Simulation summary

With rVV10, we obtain for 1T-NbSe2 (under 4 GPa) a cell volume per atom of 21.1 Å³ per atom. Experimentally, NbSe2 (P-6m2) at ambient pressure has a volume of 21.56 Å³/atom (diffraction).
Calculations on MAX-phase V2GaC (under biaxial strain of +3% in the (0001) plane) with MS-PBEl yield a cell volume per atom of 12.2 Å³ per atom.
With DFT (PBEsol), we obtain for CuIn2AsSe2 (I-4m2) a cell volume per atom of 25.4 Å³ per atom.
With DFT (LDA), we obtain for TiTaVRh (No. 216) a cell volume per atom of 14.4 Å³ per atom.